Computed values

Calculations on Mg2SnSiN4 (space group I-4) (+4.5% biaxial strain in the (001) plane, other dimensions held) with GLLB-SC yield a calculated smallest direct gap of 3.579 eV.
Calculations on SnSi₄C₅ (space group R3m, no. 160) (+2% biaxial strain parallel to (101̄0)) with GFN1-xTB (tight binding) yield a calculated smallest direct gap of 2.280 eV.
In the lab, MgZnO2 (alloy, P63mc) shows a band gap of 4.5 eV (film). With GW (G0W0@PBEsol), we obtain for MgZnO2 (space group P-4m2) (at 10 GPa) a calculated smallest direct gap of 4.044 eV.
With PET-OMAD-S (machine-learned potential), we obtain for IrCuAl₂ (space group Cmme, no. 67) (+2.4% biaxial strain parallel to (010), zero out-of-plane strain) a total energy per atom referenced to zero strain of 18.86 meV atom⁻¹ and a mean biaxial stress (tension positive) of 8.934 GPa.
With DFT (PBEsol), we obtain for Hg₆SSe₅ (space group P3m1, no. 156) a mass per unit volume of 7.982 g cm⁻³, a mean nearest-neighbour (NN) spacing of 2.626 Å, an a-axis lattice constant of 4.305 Å, a cell length c of 21.13 Å and an average of the 4 shortest interatomic distances from the Hg site of 2.639 Å.
With r2SCAN meta-GGA, we obtain for Ge₂Si₅C₅ (space group Cm, no. 8) (pressure: 16 GPa) (remark: doubtful: the cells may differ in a second way, such as a distortion that only some of them made, so their differences needn't come from the stated change) an average volume per atom of 11.7 Å^3/atom.
Calculations on Ca2CrNbO6 (space group P21/m) with PBE+U yield an a-axis lattice constant of 5.453 Å, a length of lattice vector b of 7.841 Å, a cell length c of 5.612 Å and an angle between the a and c axes of the conventional cell of 90.20 deg.
In the lab, PbTiO3 (P4mm) shows a volume of 12.66 Å³/atom (90 K, diffraction). With DFT (PBE), we obtain for cubic lead titanate (space group Pm3̄m, no. 221) an average volume per atom of 12.5 Å^3/atom.
When NiMn (P4/mmm) is measured, the volume is 11.89 Å³/atom (diffraction). Calculations on NiMn (space group R3̄m, no. 166) with DFT (PBE) (remark: doubtful) yield an average volume per atom of 10.8 Å^3/atom.
With MACE-MPA-0 (machine-learned potential), we obtain for Sr₄Ga₂PN (space group Amm2, no. 38) an average volume per atom of 28.5 Å^3/atom.
With PET-OMAD-S (machine-learned potential), we obtain for SnSi₂O₆ (space group C222, no. 21) an average volume per atom of 16.2 Å^3/atom.
With HSE06 hybrid DFT, we obtain for PbZnSe2 (space group P63mc) a calculated smallest direct gap of 1.780 eV.
With DFT (PBEsol), we obtain for Pb₂TiSnO₆ (space group P4mm, no. 99) (+2% biaxial strain parallel to (001)) a strain component in the direction normal to (001) of -2.167 %.
In the lab, Sr2Cu3O4Br2 (I4/mmm) shows a = 5.489, c = 13.306 Å (diffraction). Calculations on Sr2Cu3O4Br2 (space group I4/mmm) with DFT (PBEsol) yield an a-axis lattice constant of 5.449 Å, a cell length c of 13.36 Å, a mass per unit volume of 4.936 g cm⁻³ and a mean nearest-neighbour (NN) spacing of 2.273 Å.
Calculations on LaBi₂ScO₆ (space group R3, no. 146) with DFT-LDA (remark: doubtful: it includes the strain energy of another functional's geometry) yield a formation energy per atom of -2.56 eV per atom.
As measured, Co3TeO6 (R3) has an ordered moment of 2.87 μB (for Co, 1.5 K, neutron powder diffraction). Calculations on Co₃TeO₆ (tricobalt tellurate) (space group R3, no. 146) with HSE06 hybrid DFT (remark: not the ground state) yield a maximum spin magnetic moment on a single atom of 2.599 Bohr magnetons.
With r2SCAN meta-GGA, we obtain for SiO2 (space group C2221) (+3% uniaxial strain along [001]) a longest O bond length in the first coordination shell of 1.614 Å and a mean lateral strain ε_lat of 0.111 %.
Calculations on a 2D sheet of W₂Se₃S with PET-OMAD-S (machine-learned potential) yield a lowest ω_opt(Γ) (< 0 if imaginary) of 104.7 cm-1.
With HSE06 hybrid DFT, we obtain for Sr₂VSnS₆ (space group P3̄m1, no. 164) (pressure: 6 GPa) a net spin moment of 0.10 μB/atom.
Calculations on FeCoNi₂ (space group R3̄m, no. 166) with PET-OMat-S (machine-learned potential) yield a Hill-averaged shear modulus G_H of 86.20 GPa, a VRH Young's modulus of 221.5 GPa, a single-crystal elastic constant C11 of 310.0 GPa, a single-crystal elastic constant C12 of 124.4 GPa, a single-crystal elastic constant C13 of 77.57 GPa and a single-crystal elastic constant C33 of 364.4 GPa.
Calculations on L12 LiAl₃ with DFT (PBEsol) yield a DOS within ~0.2 eV of E_F of 0.327 states/eV per atom and an average electron speed at the Fermi level of 11.53 10⁵ m/s.
Calculations on BaW₆O₁₈ (space group P6mm, no. 183) (+1.5% biaxial strain parallel to (0001)) with DFT (PBEsol) yield an a-axis lattice constant of 7.528 Å, a cell length c of 7.610 Å, a mass per unit volume of 6.796 g cm⁻³, a mean nearest-neighbour (NN) spacing of 1.952 Å, a shortest O nearest-neighbour distance of 1.881 Å and a longest O bond length in the first coordination shell of 1.951 Å.
With SevenNet-0 (machine-learned potential), we obtain for Si₃Sb₄ (space group P6₃, no. 173) a formation energy per atom of 0.35 eV per atom.
With rVV10, we obtain for YSnPBr (space group R3m, no. 160) a mass per unit volume of 4.579 g cm⁻³, a mean nearest-neighbour (NN) spacing of 2.830 Å, an a-axis lattice constant of 4.170 Å, a cell length c of 23.01 Å and an average of the 6 shortest interatomic distances from the Y site of 2.914 Å.
With revPBE, we obtain for Ni₃Cu₃In₂ (space group R3̄m, no. 166) a DOS within ~0.2 eV of E_F of 0.539 states/eV per atom.
With DFT (PBE), we obtain for CdSn4SSe4 (space group Imm2) (on the lattice of CdZn4SSe4) a DOS within ~0.2 eV of E_F of 0.248 states/eV per atom.
With DFT (PBE), we obtain for Pb₂HfTiO₆ (space group Amm2, no. 38) a calculated smallest direct gap of 2.726 eV.
With DFT (PBEsol), we obtain for In₂TeS (space group Fmmm, no. 69) (pressure: 1 GPa) a longest Te bond length in the first coordination shell of 2.807 Å and a volume change of -4.169 %.
Calculations on Ba₂TiSnO₆ (space group P4/mmm, no. 123) with PW91 yield a calculated band gap E_g of 1.97 eV.
Calculations on LiFeSb₂O₇ (space group C2, no. 5) with PBE+U yield a formation energy per atom of -1.82 eV per atom.
With GW (G0W0@LDA), we obtain for BaZrO2Se (space group P4/mmm) a calculated band gap E_g of 2.67 eV.
Calculations on SrCd2As2 (space group P-3m1) with DFT (PBEsol) yield a calculated smallest direct gap of 0.182 eV.